Computed values

Formula	Symmetry	Case	Theory	Remark	Result	expt.
RhAsS	P213	-	DD-RSH-CAM+SOC	-	computed band gap 1.74 eV	RhAsS (phase not stated): band gap 1.2 eV
Ag4LaY	#216	-	PET-OMAD-S (machine-learned potential)	-	longitudinal speed of sound in a polycrystal 3.331 km/s; transverse speed of sound in a polycrystal 1.412 km/s; elastic Debye temperature 170.9 K	-
CsI2	#12	-	PET-OMat-S (machine-learned potential)	without LO-TO splitting	top optical phonon 155 cm-1	-
La2PdAgGe2	#187	-	MACE-MPA-0 (machine-learned potential)	-	lowest optical phonon at the zone centre (negative if imaginary) -25.82 cm⁻¹	-
Al2SSe2	#8	-	PBEsol	-	lowest optical phonon at the zone centre (negative if imaginary) 50.95 cm⁻¹	-
beta-TaNO	P21/c	-0.8% biaxial strain in the (010) plane	PET-OMAD-S+D3(BJ) (machine-learned potential)	-	volume 10.3 Å³/atom	unstrained TaNO (P21/c): volume 10.66 Å³/atom (diffraction)
1T-SnSe2	-	[11-20], [1-100] shear strain component = +1.5%	optB88-vdW	-	energy relative to the unstrained cell 0.651 meV/atom; shear stress 0.508 GPa	-
ordered Zr0.5Hf0.5SeTe	#10	-	rVV10	-	mean distance from the Hf site to its 6 nearest neighbours 2.845 Å	-
Ag2CO3	P21/m	-	PBEsol	-	energy of formation -0.77 eV/atom	formation enthalpy -120.9 kcal/mol (298 K)
NbCdGa2	#123	-	LDA	-	density of states within about 0.2 eV of the Fermi level 0.646 states/eV per atom; mean Fermi velocity 4.243 10⁵ m/s	-
Zr3Te	#123	-	AM05+SOC	doubtful	mean Fermi velocity 2.830 10⁵ m/s	-
ordered BaS0.25Se0.75	#65	-	PBEsol	without LO-TO splitting	top optical phonon 173 cm-1	-